First-principles data

Calculations on wurtzite-derived Zn$_{3}$MoN$_{4}$ (-3% biaxial strain in the (001) plane) with PET-OMat-S (machine-learned potential) yield a volume per atom of 12.0 Å3/atom. Measurements on unstrained Zn3MoN4 (Pmn21) find a volume of 12.33 Å³/atom (295 K, diffraction).
Calculations on BAl$_{3}$P$_{3}$As [Pmm2] with BEEF-vdW yield an effective mass of electrons of 0.42 m0.
With HSE06+BSE, we obtain for 8H-carborundum an index of refraction n at a wavelength of 589 nm accounting for electron-hole attraction of 2.724. Experimentally, SiC (phase not stated) has a refractive index of 2.65 (powder).
With BLYP, we obtain for Ti3RhCo2 [P4/mmm] a net magnetic moment μ of 0.19 Bohr magnetons per atom.
Calculations on PbTiO3 [Imma] with BEEF-vdW yield a highest phonon frequency at q = 0 for the cell used in the calculation of 755.1 cm^-1.
Calculations on the Ba-Zn compound Ba$_{4}$Zn [I4/mmm] with HSE06 yield a lowest zone-center optical phonon frequency (negative if imaginary) of 23.91 cm^-1.
Calculations on RuPt5 [Cmmm] with r2SCAN yield a formation enthalpy of 0.02 eV atom⁻¹.
With PBEsol, we obtain for α-anhydrous magnesium sulfate (at 2.5 GPa) (remark: without LO-TO splitting) an ω$_{max}$(Γ) of 1262 cm^-1. Measurements on MgSO4 (Pnma) at ambient pressure find a highest zone-centre phonon of 1256 cm⁻¹ (powder, Raman spectroscopy).
With optB88-vdW, we obtain for HgSnCl6 [R-3] a volume per atom of 25.6 Å3/atom.
With AM05, we obtain for CaGa2TiO6 [R3] (remark: doubtful) a harmonic mean of the directional hole effective masses of 3.036 m0.
With PET-OMat-S (machine-learned potential), we obtain for BaRhIrAl2 [I-4m2] a bulk elastic modulus of 60 GPa.
Calculations on barium scandium tantalum oxide (Ba$_{2}$ScTaO$_{6}$) [I4/mmm] (on the lattice of Ba2YTaO6) with r2SCAN (remark: without LO-TO splitting) yield an ω$_{max}$(Γ) of 733 cm^-1.